Simulation summary

Within PBEsol, Pt5V (P4/mmm) is found to have a mean atomic volume of 14.6 A^3/atom.
Within r2SCAN, BaSb3 (P21/c) (at 2 GPa) is found to have a mean atomic volume of 34.9 A^3/atom.
Co4Fe3Ni (P-4m2) (at 12 GPa) was studied in r2SCAN, where its mean atomic volume equals 10.6 A^3/atom.
Cu2ZnPbTe4 (Aem2) was studied in r2SCAN, where its mean atomic volume equals 29.6 A^3/atom.
Within r2SCAN+D3(BJ), γ-nitrogen (N) (remark: doubtful: two programs disagree under rev-vdW-DF2) is found to have a mean atomic volume of 19.1 A^3/atom.
Within HSE06+D3, Hf2Te3SCl4 (Cm) is found to have a mean atomic volume of 27.6 A^3/atom.
ordered InP0.5As0.5 (P3m1) was studied in r2SCAN, where its mean atomic volume equals 27.1 A^3/atom.
Within LDA, LaO6Sn2Ta (Fm-3m) is found to have a mean atomic volume of 15.3 A^3/atom.
C5W3Zr3 (Cm) (+2% biaxial strain in the (001) plane) was studied in r2SCAN, where its mean atomic volume equals 12.9 A^3/atom.
Within r2SCAN, RuTi3Zn2 (P4/mmm) (+2% uniaxial strain along [001]) is found to have a mean atomic volume of 15.1 A^3/atom.
Within PET-MAD-S 1.6 (machine-learned potential), tetragonal barium zirconium sulfide is found to have a mean atomic volume of 25.1 A^3/atom.
2H-tungsten ditelluride (P6_3/mmc) (at 1 GPa) was studied in r2SCAN+rVV10, where its mean atomic volume equals 25.2 A^3/atom.
barium stannate (BaSnO3) (P2_1/m) was studied in r2SCAN, where its mean atomic volume equals 21.1 A^3/atom. As measured, BaSnO3 (Pm-3m) has a volume of 13.87 Å³/atom (diffraction).
STe2Zn3 (P1) was studied in PET-OMat-S (machine-learned potential), where its mean atomic volume equals 23.7 A^3/atom.
Within PBEsol, AsFeNi5 (P4/mmm) (at 7.5 GPa) is found to have a mean atomic volume of 11.3 A^3/atom.
Within r2SCAN+D3(BJ)-ATM, Pt3Si (C2/m) (-2% biaxial strain in the (100) plane) is found to have a mean atomic volume of 14.5 A^3/atom.
Within LDA, Mg4S2SeTe (P3m1) is found to have a mean atomic volume of 25.0 A^3/atom.
Mg2NY6 (Fm-3m) (-2.4% biaxial strain in the (001) plane) was studied in HSE06, where its mean atomic volume equals 26.1 A^3/atom.
Ge2LaRu2Sr (P4mm) was studied in HISS, where its mean atomic volume equals 22.9 A^3/atom.
ZrNi2In5 (I4/mmm) was studied in PET-MAD-S 1.6 (machine-learned potential), where its mean atomic volume equals 18.7 A^3/atom.
Cd2MgO5Zn2 (I-4m2) was studied in MACE-MPA-0 (machine-learned potential), where its mean atomic volume equals 14.1 A^3/atom.
langasite-type Ga5La3O14Sn (-3% biaxial strain in the (0001) plane) was studied in r2SCAN, where its mean atomic volume equals 12.9 A^3/atom. In experiments on unstrained Ga5La3O14Sn (P321), the volume is 13.19 Å³/atom (diffraction).
zirconium ditelluride (ZrTe2) (P6_3mc) (+3.6% uniaxial strain along [11-20]) was studied in rev-vdW-DF2, where its mean atomic volume equals 31.2 A^3/atom.
Within rev-vdW-DF2, SiI3At (Pmn21) (at 4 GPa) is found to have a mean atomic volume of 33.9 A^3/atom.